DFT results

Task: estimate the DFT-PBEsol result for LuMgNO [P4/mmm] (under biaxial strain of +1% in the (110) plane) (remark: without LO-TO splitting).
Answer: highest-frequency Γ mode without LO–TO splitting 500 cm⁻¹

Task: estimate the hybrid DFT (HSE06) result for ordered Ta0.5Nb0.5W0.5Mo0.5 [I4/mmm] (under biaxial strain of -0.5% in the (001) plane) (remark: without LO-TO splitting).
Answer: highest-frequency Γ mode without LO–TO splitting 258 cm⁻¹

Q: What does PET-OMAD-S (machine-learned potential) give for Ag2HgGeSe2Te2 [Fmm2] (remark: without LO-TO splitting)?
A: The highest-frequency Γ mode without LO–TO splitting is 235 cm⁻¹.

Task: estimate the PBEsol+D3 result for GeF4 [I-43m] (at 2 GPa) (remark: without LO-TO splitting).
Answer: highest-frequency Γ mode without LO–TO splitting 767 cm⁻¹

Q: What does PET-OMat-S (machine-learned potential) give for NaYSSe [R3m] (remark: without LO-TO splitting)?
A: The highest-frequency Γ mode without LO–TO splitting is 253 cm⁻¹.

Q: What does DFT-PBEsol give for Rh3Al5 [P4mm] (remark: without LO-TO splitting)?
A: The highest-frequency Γ mode without LO–TO splitting is 366 cm⁻¹.

Q: What does DFT-PBEsol give for Zr2NbC2N [I4/mmm] (remark: without LO-TO splitting)?
A: The highest-frequency Γ mode without LO–TO splitting is 582 cm⁻¹.

As measured, unstrained AlB2 (hexagonal AlB2-type, P6/mmm) has a highest zone-centre phonon of 980 cm⁻¹ (Raman scattering).
Task: estimate the DFT (LDA) result for AlB2 [P6/mmm] (-1.2% uniaxial strain parallel to [11-20]) (remark: without LO-TO splitting).
Answer: highest-frequency Γ mode without LO–TO splitting 1034 cm⁻¹

Q: What does PET-OMAD-S (machine-learned potential) give for Pb3Ge7 [R3m] (on the lattice of Sn3Ge7) (remark: without LO-TO splitting)?
A: The highest-frequency Γ mode without LO–TO splitting is 272 cm⁻¹.

Q: What does DFT-PBEsol give for Bi2O2Se [I4/mmm] (+0.5% uniaxial strain parallel to [100]) (remark: without LO-TO splitting)?
A: The highest-frequency Γ mode without LO–TO splitting is 430 cm⁻¹.

Task: estimate the DFT-PBEsol result for Ga5Al2As4Sb3 [R3m] (under biaxial strain of -1.5% in the (10-10) plane) (remark: without LO-TO splitting).
Answer: highest-frequency Γ mode without LO–TO splitting 370 cm⁻¹

Q: What does DFT-PBEsol give for Mg4Si3GeN8 [P1] (+2.4% uniaxial strain along [010]) (remark: without LO-TO splitting)?
A: The highest-frequency Γ mode without LO–TO splitting is 914 cm⁻¹.

Task: estimate the PET-MAD-S 1.6 (machine-learned potential) result for Nb [Fddd] (at 9 GPa) (remark: without LO-TO splitting).
Answer: highest-frequency Γ mode without LO–TO splitting 224 cm⁻¹

Task: estimate the DFT-PBEsol result for GaAl3N4 [P-43m] (-0.75% biaxial strain in the (001) plane) (remark: without LO-TO splitting).
Answer: highest-frequency Γ mode without LO–TO splitting 712 cm⁻¹

Task: estimate the MACE-MPA-0 (machine-learned potential) result for ordered Ta3Al0.5Ga0.5 [Pm-3] (remark: without LO-TO splitting).
Answer: highest-frequency Γ mode without LO–TO splitting 127 cm⁻¹

Q: What does hybrid DFT (HSE06) give for NaICl2 [C2/c] (+2% biaxial strain in the (001) plane, other dimensions held) (remark: without LO-TO splitting)?
A: The highest-frequency Γ mode without LO–TO splitting is 265 cm⁻¹.